Calculations on Pd6MnV (space group P4/mmm) with OFR2 yield a net magnetization of 0.6 μB/atom.
With HSE06, we obtain for Au3V (space group Pm-3m) a bulk modulus B_0 of 130 GPa.
With HISS, we obtain for Sn3In2Ag3 (space group R-3m) (remark: doubtful: it relaxed to a cell whose proportions differ from the given one's by over 8%) a lowest optical-branch frequency at the BZ center (negative for an imaginary mode) of -33.19 cm-1.
Calculations on TiSn2O6 (space group P-31m) (P-31m order with 33% unlike pairs) with HSE06 yield a computed E_gap of 3.6 eV.
With r²SCAN+D3(BJ), we obtain for W3SeS (space group Cmcm) an E_form of 0.0 eV atom⁻¹.
Calculations on Sn2ZrHfS8 (space group C2/m) (+1.2% biaxial strain in the (001) plane) with r²SCAN yield an energy relative to the unstrained structure of 2.061 meV atom⁻¹ and a half-trace of the in-plane stress tensor (compression negative) of 1.198 GPa.
With r²SCAN, we obtain for B4BiAsSb2 (space group Amm2) an average volume per atom of 18 Å³ per atom.
Calculations on Hg4Cd2Se3S3 (space group P1) (-1% biaxial strain in the (010) plane) with HSE06 yield an average volume per atom of 27 Å³ per atom.
Calculations on TaPdNi2 (space group P4/mmm) with r²SCAN (remark: without LO-TO splitting) yield a highest optical phonon frequency at Γ of 244 cm-1.
Calculations on Ge2Sb4SeTe7 (space group Pm) (+1.12% shear strain between [010] and [001]) with r²SCAN+rVV10 yield an energy relative to the unstrained structure of 0.213 meV atom⁻¹ and a τ of 0.195 GPa.
Calculations on NiSi2P3 (space group Imm2) (-3% uniaxial strain along [001]) with PBEsol+DMFT yield a largest long-lived d-shell local moment in the paramagnetic state of 0.106 Bohr magnetons, a highest instantaneous on-site magnetic moment of the d electrons of 0.984 Bohr magnetons and a quasiparticle mass enhancement factor m*/m_b of 1.246.
With r²SCAN, we obtain for V3Pb4O10 (space group I4/mmm) a theoretical density of 8.925 g/cc, a mean nearest-neighbour (NN) spacing of 2.104 Å, a unit-cell edge length a of 3.862 Å, a c lattice constant of 28.49 Å and an average first-shell bond length around the Pb site of 2.724 Å.
With HLE17, we obtain for ordered Cd0.25Mg0.75O (space group Pmm2) an electron effective mass of 0.40 m₀.
With revM06, we obtain for C6H9FO4 (space group P212121) (at 6 GPa) a computed E_gap of 7.9 eV.
With r²SCAN, we obtain for Lu2Se3 (lutetium(III) selenide) (space group R-3) a hole effective mass (harmonic mean over directions) of 0.408 m₀.
With r²SCAN, we obtain for HfZrIr2Co2In2 (space group P-4m2) an average volume per atom of 16 Å³ per atom.
Calculations on Cu7Hg3 (space group C2/m) (+1.5% uniaxial strain along [001]) with r²SCAN yield a unit-cell edge length a of 14.02 Å, a lattice parameter b of 3.903 Å, a c lattice constant of 5.484 Å, a theoretical density of 12.03 g/cc, a mean nearest-neighbour (NN) spacing of 2.619 Å and a minimum first-shell coordination distance d_min of Hg of 2.628 Å.
Calculations on ZrS (zirconium monosulfide) (space group P4/nmm) with LDA yield a density of states within about 0.2 eV of the Fermi energy of 0.580 states/eV per atom and a mean Fermi velocity ⟨v_F⟩ of 5.899 10⁵ m/s.
Calculations on AuNaS (space group Cmcm) with PBEsol yield an E_form of -0.6 eV atom⁻¹.
In the lab, unstrained Al4C3 (R-3m) shows a band gap of 2.3 eV (single crystal, optical absorption). With DD-RSH-CAM, we obtain for rhombohedral aluminum carbide (+3.38% shear strain between [0001] and [11-20]) a computed E_gap of 2.2 eV.
Calculations on Co2NiTi (space group P4/mmm) (at 7.5 GPa) with PBEsol yield a net magnetization of 0.4 μB/atom.
With r²SCAN, we obtain for Ba4Pt (space group Pm-3m) a computed E_gap of 0.0 eV.
With CHGNet 0.3.0 (machine-learned potential), we obtain for SnAlPt2Ca (space group P4/nmm) (+2% uniaxial strain along [110]) an average volume per atom of 21 Å³ per atom.
With MVS, we obtain for Ru2As3P (space group Pm) a median optical transition energy of 3.873 eV.